{"compound": "orthorhombic Ga4PAs3", "space_group": "Amm2", "system": "[100] axis strained uniaxially by +1.2%", "method": "PBE", "volume per atom [Å³ per atom]": 23.1}
{"compound": "hexagonal Zr3HfN4", "space_group": "P-6m2", "method": "PBEsol", "volume per atom [Å³ per atom]": 11.7}
{"compound": "trigonal AlGa2As3", "space_group": "P3m1", "system": "P3m1-ordered, unlike-pair fraction 33%", "method": "PBE", "volume per atom [Å³ per atom]": 23.7}
{"compound": "cubic BiAg3", "space_group": "Pm-3m", "method": "PBEsol", "volume per atom [Å³ per atom]": 20.1}
{"compound": "InGaAlN3", "space_group": "Cm", "method": "PBEsol", "volume per atom [Å³ per atom]": 12.3}
{"compound": "tetragonal ScCuRbN2", "space_group": "P-4m2", "system": "[100] axis strained uniaxially by +2%", "method": "SevenNet-l3i5 (machine-learned potential)", "volume per atom [Å³ per atom]": 19.3}
{"compound": "trigonal ZnGeN2", "space_group": "P3m1", "measured": "ZnGeN2 (Pna21): volume = 11.40 Å³/atom (diffraction)", "method": "PBE+D3", "volume per atom [Å³ per atom]": 11.9}
{"compound": "monoclinic Nb3TaSe6", "space_group": "Pm", "system": "(001)-plane biaxial strain: +1%", "method": "GFN1-xTB (tight binding)", "volume per atom [Å³ per atom]": 18.4}
{"compound": "SnSi2O6", "space_group": "C222", "method": "SevenNet-l3i5+D3(BJ) (machine-learned potential)", "volume per atom [Å³ per atom]": 16.3}
{"compound": "orthorhombic VScSi2", "space_group": "Pmc21", "system": "[001] axis strained uniaxially by +4.5%", "method": "PET-MAD-S 1.6 (machine-learned potential)", "volume per atom [Å³ per atom]": 15.6}
{"compound": "trigonal In5Ag4Au3", "space_group": "P3m1", "system": "(0001)-plane biaxial strain: -1%", "method": "PBE+D3(BJ)", "volume per atom [Å³ per atom]": 20.0}
{"compound": "orthorhombic Cd3S2Se", "space_group": "Imm2", "method": "revPBE+D3", "volume per atom [Å³ per atom]": 26.3}